Sr2NCl (space group R-3m), +1% biaxial strain in the (0001) plane by DFT-PBEsol => static relative permittivity 15.7
trigonal CaZn2P2 (space group P-3m1) by DFT-PBEsol (remark: doubtful) => static relative permittivity 19.1
wurtzite BP (space group P6_3mc) by DFT (LDA) => static relative permittivity 9.3 [measured: BP (F-43m): static permittivity = 11]
tetragonal PbTiO3 (space group P4mm) by DFT-PBEsol => static relative permittivity 77.5 [measured: static permittivity = 200 (perovskite, approximate value)]
rhombohedral ZnSiN2 (space group R3m) by DFT-PBE (remark: doubtful) => static relative permittivity 11.3
monoclinic Sc3InAl2N6 (space group Cm) by DFT-PBEsol (remark: doubtful) => static relative permittivity 38.1
sinoite (Si2N2O), +2% isotropic strain within the (100) plane by DFT-PBEsol => static relative permittivity 6.3 [measured: Si2N2O (Cmc21): static permittivity = 6.1 (ceramic, sintered with lithium oxide additive)]
cubic GaAl3N4 (space group P-43m), -1.6% isotropic strain within the (001) plane by DFT-PBEsol => static relative permittivity 8.7
w-BN (space group P6_3mc), +0.5% isotropic strain within the (10-10) plane by DFT-PBEsol => static relative permittivity 6.9 [measured: unstrained BN (phase not stated): static permittivity = 7.1 (298 K, from infrared measurement)]
rhombohedral KInS2 (space group R-3m) by DFT-PBE => static relative permittivity 13.9
AlN, +1.5% isotropic strain within the (0001) plane by DFT-PBE => static relative permittivity 9.0 [measured: unstrained AlN (wurtzite, P63mc): static permittivity = 8.8]
β-Si3N4 (space group P6_3/m), -1.6% isotropic strain within the (0001) plane by DFT-r2SCAN => static relative permittivity 7.7 [measured: unstrained Si3N4 (P63/m): static permittivity = 7.9 (ceramic, hot-pressed, at 10 GHz)]
trigonal Al2PAs (space group P3m1) by DFT-PBEsol => static relative permittivity 11.1
rhombohedral Li2GeMoO6 (space group R-3), +3% shear, axes [11-20] and [1-100] by DFT-PBEsol => static relative permittivity 47.7
6H-ZnS, uniaxial strain ε = -4.5% along [0001] by DFT-PBE => static relative permittivity 9.1 [measured: unstrained ZnS (F-43m): static permittivity = 8.9 (300 K, oscillator fit to infrared reflectivity)]
orthorhombic Ga3AlP4 (space group Amm2), +1.5% isotropic strain within the (001) plane by DFT-PBEsol => static relative permittivity 12.4
YInN2 (space group P3m1), on the lattice of ScInN2 by DFT-PBE (remark: doubtful) => static relative permittivity 11.8
tetragonal SiS2 (space group I-42d), +1.6% equibiaxial strain in (001), other strain components zero by DFT-PBE => static relative permittivity 7.3
α-quartz SiO2, at 3 GPa by DFT-PBE => static relative permittivity 4.8 [measured: SiO2 (quartz, P3121) at ambient pressure: static permittivity = 4.49 (293 K)]
K2HF (space group P4/mmm) by DFT-r2SCAN => static relative permittivity 6.4
monoclinic Mg2ZnCl6 (space group C2/m), -1% isotropic strain within the (100) plane by PBE+D3(BJ) => static relative permittivity 6.5
trigonal La2YLuO6 (space group P3m1) by DFT-PBE => static relative permittivity 29.9
half-Heusler TiCoAs (space group F-43m) by DFT-PBEsol => static relative permittivity 29.1
orthorhombic LiCaN (space group Pnma), -2% isotropic strain within the (001) plane by DFT-PBEsol => static relative permittivity 12.9
CsCl-type CsAu (space group Pm-3m), uniaxial strain ε = -2% along [110] by DFT-PBE => static relative permittivity 10.2
cubic Mg3Y2As4 (space group P-43m) by DFT-PBE => static relative permittivity 12.0
trigonal CdBe2N2 (space group P-3m1) by DFT-PBEsol => static relative permittivity 27.2
MgZnO2 (space group P4mm), +1.5% uniaxial strain along [001] by DFT-PBEsol => static relative permittivity 16.6
4H-SiC (space group P6_3mc), at 3 GPa by DFT-PBEsol => static relative permittivity 10.5 [measured: SiC (4H, P63mc) at ambient pressure: static permittivity = 9.7 (300 K)]
α-Na2MoO4, +1.5% isotropic strain within the (111) plane by DFT-PBE => static relative permittivity 7.0 [measured: unstrained Na2MoO4 (Fd-3m): static permittivity = 4.1 (ceramic, microwave, 13.394 GHz)]
tetragonal InAlP2 (space group P-4m2), -0.5% isotropic strain within the (001) plane by DFT-PBEsol => static relative permittivity 12.0
orthorhombic CdZnS2 (space group Pmn2_1) by DFT-PBE => static relative permittivity 9.9